formula, symmetry, case, observed, method, remark, result
Al3AgO5, P-1, -, -, r2SCAN, -, formation enthalpy -2.77 eV/atom
Ba5Sb3, P63/mcm, -, -, r²SCAN+rVV10, the magnetic order is undecided, maximum on-site magnetic moment 0.06 μ_B; μ0M 0.03 T
C5HB2N2, R-3m, -, -, HSE06, -, calculated direct band gap 3.97 eV
Ru2MgSb, Fm-3m, -, -, r²SCAN+rVV10, -, volume per atom 15.1 Å³ per atom
W4Tc, I4/m, -, -, r2SCAN, -, calculated electronic band gap 0.00 eV
SrTcO3, Pnma, -, "ordered moment = 1.9 μB (perovskite, powder, for Tc, earlier experiment)", PBEsol, -, maximum on-site magnetic moment 1.14 μ_B; μ0M 0.00 T; ferromagnetic stabilization energy relative to the lowest competing magnetic order -160 meV per magnetic atom
Au2PtO5, Imma, -, -, r2SCAN, -, mass density 9.48 g cm⁻³; energy relative to competing phases 105 meV/atom; atomization energy per atom 3.56 eV/atom; density of states at the Fermi level 0.33 per eV per atom
RuCrBa2O6, P-3m1, -, -, r2SCAN, -, volume per atom 13.0 Å³ per atom
Y3CaNa3Te7 (11-20), R3m, -, -, r²SCAN+rVV10, -, γ_surf 0.73 J m⁻²
lithium tetrahydroborate (210), P42/n, -, -, r2SCAN, -, γ_surf 0.15 J m⁻²
Mn3RuN, P-4m2, "double counting: fixed, bands: r2scan, kelvin: 600", -, "r²SCAN+DMFT at 600 K with a fixed double counting, paramagnetic", -, "paramagnetic DMFT band gap 0.0 eV; maximum persistent local moment μ_loc (one Cartesian component, paramagnetic DMFT) 0.80 μ_B; largest DMFT instantaneous local moment m_inst along the spin quantisation axis 2.20 μ_B"
layered perovskite cesium antimony bromide (01-12), -, -, -, r2SCAN, -, γ_surf 0.11 J m⁻²
Pt2HfMgSb2, I-42d, -, -, r²SCAN+rVV10, -, mass density 11.02 g cm⁻³; energy relative to competing phases -86 meV/atom; atomization energy per atom 5.33 eV/atom
K2BaSnTe4, I-42m, -, -, r²SCAN+rVV10, -, formation enthalpy -1.16 eV/atom
Tc2BiNaO6, R32, -, -, SCAN, -, volume per atom 11.8 Å³ per atom
LaV3SiBi, Amm2, -, -, r2SCAN, -, calculated electronic band gap 0.00 eV